Simulation summary

formula  symmetry  case  experimental value  method  remark  result
scheelite-type PWO  -  (001) slab, d_slab = 12.3 Å  -  DFT (PBE)  -  valence band maximum below the vacuum level 7.32 eV
Mo1 S2 Se2 V1  P3m1  bromine dopant on a selenium site (next to 3 Mo), substituted fraction x = 1/8  -  PBE+D3(BJ)  -  density of states N(E) averaged over approximately EF ± 0.4 eV 0.372 states/eV per atom; spin polarization ratio near the Fermi energy -16.62 %; net magnetic moment of the simulation cell (spin only) 2.497 μ_B; largest atomic spin magnetic moment 0.575 μ_B
Al2 Ga1 N3  Cm  neutral oxygen interstitial, relative to the pure elements, supercell of 36 atoms  -  DFT (PBE)  doubtful: it includes the strain energy of another functional's geometry  energy of formation 1.91 eV
ordered Si₀.₅Ge₀.₅  Ama2  (100) slab, 5.9 Å slab, dangling bonds saturated with H  -  PBE0@PBE  -  electron affinity 2.65 eV
Ge2 Pt3 Si1 Ti3  I4̄m2  -  -  DFT (PBE)  -  lowest optical-branch frequency at the BZ center (negative for an imaginary mode) 88.27 1/cm
Bi4 In1 Sb1 Te9  Cm  isolated sheet, layer count 2  -  r2SCAN+D4  -  calculated band-gap energy 0.45 eV
Co1 Cu1 Si2  Pmc2₁  (010) slab, d_slab = 11.3 Å  -  DFT (PBEsol)  -  specific surface energy 1.88 J/m2
Ba1 O6 Pb1 Zr2  Amm2  neutral missing oxygen atom (3-fold site), relative to the pure elements, supercell of 30 atoms  -  DFT (PBE)  doubtful: it includes the strain energy of another functional's geometry  energy of formation 4.88 eV
Hf1 S2 Se2 Zr1  Cm  isolated sheet, 1-layer-thick film  -  r2SCAN meta-GGA  doubtful  valence band maximum below the vacuum level 6.20 eV
Co2Cu  P-3m1  -  -  DFT (PBEsol)  -  elastic stiffness c13 107.0 GPa; elastic stiffness c33 379.3 GPa; elastic stiffness c44 74.48 GPa; largest atomic spin magnetic moment 1.578 μ_B; Poisson's ratio (Hill) 0.303; longitudinal acoustic velocity (polycrystalline average) 5.960 km/s
ordered Ge₀.₄Si₀.₆  Cm  phosphorus dopant on a silicon site (site 4 of 6), substituted fraction x = 1/18  -  SCAN  doubtful: it includes the strain energy of another functional's geometry  substitution energy 0.49 eV
Mn3 Sb2 Ta3  Pmm2  neutral manganese-on-antimony antisite defect (site 1 of 2), 32-site supercell  -  DFT (PBE)  -  density of states N(E) averaged over approximately EF ± 0.4 eV 0.831 states/eV per atom; spin polarization ratio near the Fermi energy 3.84 %; net magnetic moment of the simulation cell (spin only) 24.51 μ_B; largest atomic spin magnetic moment 2.579 μ_B
Cu2 F5 Li1  Cmcm  (001) slab, d_slab = 4.9 Å  -  DFT (PBEsol)  -  valence band maximum below the vacuum level 7.43 eV
Mo2 Ta1  Cmcm  -  -  MACE-MPA-0 (machine-learned potential)  -  compression modulus 303 GPa
demicheleite-(Br) (bismuth sulfide bromide)  -  lead dopant on a bismuth site, substituted fraction x = 1/8  -  r2SCAN+D3(BJ)  -  substitution energy 0.86 eV
ordered Si₀.₅Ge₂.₅N₄  Pm  -  -  PET-OMat-S (machine-learned potential)  -  ΔEf -0.27 eV atom⁻¹
zinc-blende BeSe  F-43m  neutral H interstitial, 54-atom cell  -  mBJ  -  largest atomic spin magnetic moment 0.309 μ_B
C1 Fe8 N1  Fm3̄m  nickel dopant on an iron site (14-fold site), doped with 6.25% nickel  -  DFT (PBE)  -  density of states N(E) averaged over approximately EF ± 0.4 eV 0.984 states/eV per atom; spin polarization ratio near the Fermi energy -33.11 %; net magnetic moment of the simulation cell (spin only) 34.69 μ_B; largest atomic spin magnetic moment 2.993 μ_B
Cd1 Cl4 Mn1  P2/m  isolated sheet, layer count 2  -  HSE06 hybrid DFT  -  calculated band-gap energy 4.45 eV
Li5 Sn2  R3̄m  (0001) slab, d_slab = 6.6 Å  -  r2SCAN meta-GGA  doubtful: it includes the strain energy of another functional's geometry  specific surface energy 0.73 J/m2
Au1 I3 Rb1  C2/m  (010) slab, d_slab = 11.8 Å  bulk Au1 I3 Rb1 (distorted double perovskite, monoclinic, C2/m): band gap 1.11 eV (powder absorption spectroscopy)  optB88-vdW  -  calculated band-gap energy 0.63 eV
L12 Ni₃Fe  Pm3̄m  -  a = 3.552 Å (ordered Cu3Au type)  DFT (PBE)  -  lattice parameter along the a axis 3.543 Å; calculated density 8.657 g/cm3; mean NN distance 2.506 Å; shortest interatomic distance 2.506 Å
ordered Mg₀.₅Zn₀.₅Te  P3m1  (112̄0) slab, d_slab = 6.7 Å  -  DFT (PBE)  -  specific surface energy 0.25 J/m2
CoPd  R-3m  (11-20) surface, 9.2 Å film  -  DFT (PBEsol)  -  magnetic moment per atom 1.10 μ_B/atom
C1 Mo1 N1 Nb1  P3m1  (112̄0) slab, d_slab = 4.4 Å  -  DFT (PBE)  -  specific surface energy 2.57 J/m2
CsRbIn2Br3F3  R3m  -  -  DFT-LDA  -  cell volume per atom 25.6 Å³ per atom
Ge1 O8 Si1 Sn2  Cmm2  neutral missing oxygen atom (site 1 of 4), relative to the pure elements, supercell of 24 atoms  -  DFT (PBEsol)  -  energy of formation 4.01 eV
alpha-Al2O3  R-3c  -  formation enthalpy -1675.7 kJ/mol, or -3.4735 eV/atom (rhombohedral, 298 K)  DFT (PBEsol)  doubtful: it includes the strain energy of another functional's geometry  ΔEf -3.15 eV atom⁻¹
tellurium  C2  -  Te (P3121): Young's modulus 41 GPa; Te (hexagonal, P3121): Poisson's ratio 0.33; Te (trigonal, P3121): shear modulus 16 GPa  MACE-MPA-0+D3(BJ) (machine-learned potential)  doubtful: it relaxed to a cell whose proportions differ from the given one's by over 8%  Hill-averaged shear modulus GH 10.68 GPa; modulus of elasticity (Hill average) 29.77 GPa; elastic stiffness c11 80.21 GPa; elastic stiffness c12 29.55 GPa; elastic stiffness c44 5.46 GPa; Poisson's ratio (Hill) 0.393
Hf2 N8 Si3 Zr1  P1  neutral missing nitrogen atom (site 8 of 8), relative to the pure elements, supercell of 28 atoms  -  MACE-MPA-0 (machine-learned potential)  -  energy of formation 2.27 eV
3R-LaCuO₂  -  (112̄0) slab, d_slab = 7.6 Å  -  DFT (PBE)  -  calculated band-gap energy 2.05 eV
rutile germania  -  (100) slab, d_slab = 6.7 Å  -  DFT (PBE)  -  electron affinity 6.25 eV